{"formula": "HgO", "sg": "P3221", "case": "+1.5% biaxial strain in the (10-10) plane, other dimensions held", "xc": "HSE06+D3", "calculated Eg [eV]": 2.77, "measured": "unstrained HgO (Pnma): band gap = 1.9 eV (powder)"}
{"formula": "Rb2SnBrI3", "sg": "I4mm", "xc": "HSE06 hybrid DFT", "calculated Eg [eV]": 1.34}
{"formula": "Cu3Au-type InPt3", "xc": "HSE06 hybrid DFT", "calculated Eg [eV]": 0.00, "measured": "band gap = 0 eV (Cu3Au type, a metal, no gap)"}
{"formula": "Pb5SrSe6", "sg": "C2/m, #12", "case": "on the lattice of SrCa5Se6", "xc": "HSE12", "calculated Eg [eV]": 1.31}